| Formula | Space group | System | Method | Remark | Result | measured |
|---|---|---|---|---|---|---|
| Pb4CGe3 | P-4m2 | - | HSE06 | - | density of states within about 0.2 eV of the Fermi level 0.208 states/eV per atom; shear modulus (Hill average) 25.86 GPa; Young's modulus (Hill average) 66.20 GPa; elastic constant C11 85.55 GPa; elastic constant C12 28.71 GPa; elastic constant C13 37.15 GPa | - |
| hexagonal vanadium diselenide | P6₃mc | - | rVV10 | without LO-TO splitting | highest zone-center phonon frequency 318 cm-1 | - |
| BaSr3O4 | Pm-3m | - | SevenNet-0 (machine-learned potential) | - | volume 18.9 Å³/atom | - |
| rhombohedral LaHfP₂ | R3̄m | - | PET-MAD-S 1.6 (machine-learned potential) | - | elastic constant C44 88.70 GPa; Poisson's ratio (Hill average) 0.228; longitudinal speed of sound in a polycrystal 5.087 km/s; transverse speed of sound in a polycrystal 3.020 km/s; elastic Debye temperature 355.4 K | - |
| trigonal TiSnTaSe₆ | P3m1 | +1% biaxial strain in the (10-10) plane | rVV10 | without LO-TO splitting | highest zone-center phonon frequency 265 cm-1 | - |
| cubic tantalum | Im3̄m | +2% uniaxial strain along [001], other dimensions held | r2SCAN | - | mean distance to the nearest neighbour 2.881 Å; shortest distance from Ta to its first shell of neighbours 2.881 Å; longest distance from Ta to its first shell of neighbours 2.881 Å | - |
| monoclinic HgZn₂CdSSe₃ | Cm | - | PET-OMat-S (machine-learned potential) | - | volume 25.8 Å³/atom | - |
| monoclinic AgAuSnO₂ | C2/c | - | BEEF-vdW | - | mean electron effective mass 0.51 m_e | - |
| In4SiGe3O14 | R-3m | - | r2SCAN | - | static dielectric constant 21.6 | - |
| tetragonal Zr₂SnAsTe₂ | P4̄m2 | - | r²SCAN+D3(BJ) | - | density 7.576 g/cm³; mean distance to the nearest neighbour 2.943 Å; lattice constant a 4.012 Å; lattice constant c 8.597 Å; mean distance from the Sn site to its 8 nearest neighbours 2.901 Å | - |
| Ba3SrHf4O12 | Amm2 | +1.2% biaxial strain in the (001) plane | PET-MAD-S 1.6 (machine-learned potential) | - | volume 14.6 Å³/atom | - |
| tetragonal InGa₂AsSb₂ | I4̄m2 | - | PBEsol | - | calculated band gap 0.00 eV | - |
| orthorhombic Al₂S₂Se | Imm2 | - | MACE-MPA-0+D3(BJ) (machine-learned potential) | without LO-TO splitting | highest zone-center phonon frequency 436 cm-1 | - |
| CoTe | P63/mmc | on the lattice of CrTe | HSE06 | doubtful | lowest optical phonon at the zone centre (negative if imaginary) 45.28 cm⁻¹ | - |
| tetragonal CdHg₂ZnTe₄ | P4̄m2 | +2% biaxial strain in the (110) plane | GW (G0W0@HSE06) | - | calculated smallest direct gap 0.744 eV | - |
| trigonal germanium monosulfide | P3m1 | +1% biaxial strain in the (0001) plane | HSE06 | - | calculated band gap 1.03 eV | unstrained GeS (orthorhombic layered alpha-GeS, Pnma): band gap 1.56 eV (300 K, optical absorption) |
| tetragonal TaPd₆Sn | P4/mmm | - | r2SCAN | - | volume 15.6 Å³/atom | - |
| tetragonal CuZn₂BS₄ | I4̄ | - | HSE06 | - | volume 16.9 Å³/atom | - |
| Na2HOCl | P21/m | - | r2SCAN | - | mean distance from Cl to its 7 nearest neighbours 2.788 Å | - |
| monoclinic PtPdSe₄ | P2₁/c | +4.5% biaxial strain in the (001) plane | PBEsol | - | calculated band gap 0.00 eV | - |
| orthorhombic MgLu₃O | Pmmm | on the lattice of MgSc3O | r2SCAN | - | mean distance to the nearest neighbour 2.428 Å; mean distance from the Lu site to its 2 nearest neighbours 2.270 Å | - |
| monoclinic Na₃Ag₂AuCl₆ | C2/m | - | PBEsol | without LO-TO splitting | highest zone-center phonon frequency 348 cm-1 | - |
| monoclinic Ag₂Al₂SeS₃ | C2 | - | r2SCAN | - | formation energy -0.88 eV/atom | - |
| monoclinic SiSbTe₃ | P2₁/m | - | rVV10 | doubtful | density of states within about 0.2 eV of the Fermi level 0.498 states/eV per atom | - |